Simulation summary

formula, symmetry, system, theory, remark, result, experimental value
Ge2Si3C3Sn2, P3m1, -, MACE-MPA-0 (machine-learned potential), -, Voigt–Reuss–Hill shear modulus 36.28 GPa; Young's modulus (Voigt–Reuss–Hill average) 97.44 GPa; elastic stiffness c11 150.8 GPa; elastic stiffness c12 81.19 GPa; elastic stiffness c13 67.35 GPa; elastic stiffness c33 199.4 GPa, -
CaO6Ru2Sr, "I-42m, no. 121", +3% isotropic strain within the (100) plane, DFT (PBE), -, net magnetization 0.4 μB/atom, -
HfO8Ti3, "C222, no. 21", -, GLLB-SC, doubtful, harmonic mean of the directional hole effective masses 3.383 m_0, -
C2SiTi, "P3m1, no. 156", -, PET-MAD-S 1.6 (machine-learned potential), -, wavenumber of the lowest-lying optical phonon at the Brillouin zone centre (negative if imaginary) 235.9 cm⁻¹, -
NbReS6W, -, atomically thin sheet, HSE06@PBE, -, computed minimum direct band gap 1.882 eV, -
Co4Hf3Ni2Si6, "F222, no. 22", +0.5% isotropic strain within the (001) plane, DFT (PBE), -, N(E) within ~0.4 eV of EF 0.630 states/eV per atom, -
Co4CuNi3, "Pmmm, no. 47", -, DFT (r2SCAN), -, N(E) within ~0.2 eV of EF 0.687 states/eV per atom; spin polarization near the Fermi level -60.04 %; maximum spin magnetic moment on a single atom 1.942 Bohr magnetons, -
OsSnSe, Pmn21, -, DFT (PBE), -, electron effective mass m* 0.72 m_0, -
SSeZn2, "P-4m2, no. 115", +1% isotropic strain within the (001) plane, DFT-LDA, -, strain-induced change in total energy 0.948 meV/atom; average of the two in-plane principal stresses (tension taken as positive) 0.914 GPa, -
Ca6CoNiTi2O12, R32, -, DFT-LDA, doubtful: it includes the strain energy of another functional's geometry, formation enthalpy -3.0 eV/atom, -
Al3Ga2N5, R-3m, -, DFT (PBE), -, electron effective mass m* 0.35 m_0, -
GaN3ScY, "I4mm, no. 107", -, PET-OMAD-S (machine-learned potential), -, V/N 12 Å3/atom, -
halite (ClNa), -, -, PBEsol+D3(BJ), -, computed band gap 5.0 eV, band gap = 8.5 eV
K2O6SbTa, "Fm-3m, no. 225", -, DFT (PBE), -, formation enthalpy -2.0 eV/atom, -
Pd3Ni3GeSi2, P-6, -, DFT (r2SCAN), -, N(E) within ~0.2 eV of EF 0.235 states/eV per atom, -
Pb3S8Si, "R-3m, no. 166", -, DFT-LDA, -, D_calc 5.395 g/cm3; mean nearest-neighbour (NN) spacing 2.459 Å; length of lattice vector a 7.587 Å; c-axis lattice parameter 16.79 Å; mean bond length between the Pb site and its 6 nearest neighbours 2.667 Å, -